Experimentally, Ta2NiS5 (Cmcm) has an optical gap of 0.27 eV (for direct transitions, at an unstated temperature, by infrared spectroscopy, on a single crystal). According to HISS, tantalum nickel sulfide [Cmcm] (on the r2SCAN+rVV10 structure) has a calculated least direct gap of 0.65 eV.
At the B3LYP level, CsBiGeS4 [P21/c] (on the r2SCAN+rVV10 structure) shows a calculated least direct gap of 3.14 eV.
In experiments on TlI (Cmcm), the band gap is 2.87 eV (single crystal, 2 K, polarised reflectance). According to SCAN, CsCl-type thallium iodide [Pm-3m] has a calculated least direct gap of 2.41 eV.
According to PBEsol-1/2, KZn4(BO3)3 [P2/c] (on the r2SCAN structure) has a calculated least direct gap of 5.62 eV.
Experiment gives AlAs (F-43m) a smallest direct gap of 3.03 eV (zinc blende, 300 K). At the QSGW level, aluminum arsenide (on the r2SCAN structure) shows a calculated least direct gap of 3.48 eV.
Measurements on FeP4 (P21/c) find a band gap of 0.32 eV (monoclinic, 300 K, thermal gap, twice the resistivity activation energy, resistivity vs temperature). At the G₀W₀@r2SCAN level, alpha-iron tetraphosphide (on the r2SCAN structure) shows a calculated least direct gap of 1.32 eV.
Experiment gives GdFeO3 (Pnma) a band gap of 2.18 eV (powder, UV-vis diffuse reflectance). According to r2SCAN0, gadolinium orthoferrite (GdFeO3) has a calculated least direct gap of 5.13 eV.
As measured, Rb3Ta2AsS11 (Cc) has an optical gap of 2.21 eV (powder, electronic absorption spectroscopy). At the r2SCAN+rVV10, corrected for spin-orbit coupling level, Rb3Ta2AsS11 [Cc] shows a calculated least direct gap of 2.16 eV.
At the r2SCAN0 level, boron antimonide [F-43m] shows a calculated least direct gap of 4.36 eV.
Experimentally, K3SmGa3B12S12I (P6322) has an optical gap of 2.35 eV (diffuse reflectance). At the RPBE level, K3SmGa3B12S12I [P6322] (remark: 4f levels left out) shows a calculated least direct gap of 2.49 eV.
In the lab, GaAs (F-43m) shows a band gap of 1.4 eV (zincblende). According to revPBE+D3, gallium arsenide has a calculated least direct gap of 0.62 eV.
In experiments on MnP4 (monoclinic 8-layer (8L), C2/c), the band gap is 0.28 eV (single crystal, thermal gap, twice the resistivity activation energy, resistivity vs temperature). According to HSEsol, 2-manganese tetraphosphide has a calculated least direct gap of 1.71 eV.
At the mBJ level, Tl4Nb2S11 [P-1] (on the r2SCAN+rVV10 structure) shows a calculated least direct gap of 1.47 eV.
At the GLLB-SC level, B3 magnesium sulfide (on the r2SCAN structure) shows a calculated least direct gap of 6.32 eV.
When CuGaTe2 (I-42d) is measured, the band gap is 1.24 eV (chalcopyrite, direct). At the an optimally tuned hybrid with spin-orbit coupling level, chalcopyrite copper gallium telluride (on the r2SCAN+rVV10 structure) shows a calculated least direct gap of 1.23 eV.
At the DFT-HSE06 level, Sn2P2S6 [Pc] (on the r2SCAN structure) (remark: it relaxed far from the starting structure) shows a calculated least direct gap of 2.90 eV.